Volume, by material and method

C10H9O3N2Cl·H2O (P1)
- calculated, r2SCAN+rVV10: 9.38 Å³/atom
- measured: 9.87 Å³/atom (118 K, diffraction)

USbAs (P4/nmm)
- calculated, DFT (PBEsol): 23.03 Å³/atom
- calculated, DFT (r2SCAN): 24.85 Å³/atom
- calculated, DFT (PBE): 23.99 Å³/atom
- measured: 24.32 Å³/atom (diffraction)

Pd3B (Pnma)
- calculated, DFT (PBE): 12.97 Å³/atom
- calculated, DFT (r2SCAN): 12.71 Å³/atom
- calculated, DFT (PBEsol): 12.41 Å³/atom
- measured: 12.49 Å³/atom (diffraction)

Ba3ZnSb2O9 (P63/mmc)
- calculated, DFT (LDA): 13.73 Å³/atom
- calculated, DFT (PBEsol): 14.2 Å³/atom
- calculated, DFT (PBE): 14.87 Å³/atom
- measured: 14.29 Å³/atom (diffraction)

cubic Laves phase YbCo2
- calculated, DFT (r2SCAN): 14.95 Å³/atom
- calculated, SevenNet-0 (machine-learned potential): 14.99 Å³/atom
- calculated, hybrid DFT (HSE06): 16.76 Å³/atom
- measured: 15.04 Å³/atom (diffraction)

K2VO2F3 (Pnma)
- calculated, DFT (r2SCAN): 14.59 Å³/atom
- calculated, r2SCAN+rVV10: 14.2 Å³/atom
- measured: 14.84 Å³/atom (diffraction)

orthoferrite SmFeO3 (Pnma)
- calculated, DFT (PBEsol): 11.38 Å³/atom
- calculated, DFT (r2SCAN): 11.61 Å³/atom
- calculated, hybrid DFT (HSE06): 11.61 Å³/atom
- measured: 11.63 Å³/atom (diffraction)
- measured: 11.64 Å³/atom (296 K, diffraction)

Péligot's salt (KCrO3Cl)
- calculated, DFT (r2SCAN): 18.95 Å³/atom
- measured: 19.11 Å³/atom (293 K, diffraction)
- measured: 18.98 Å³/atom (diffraction)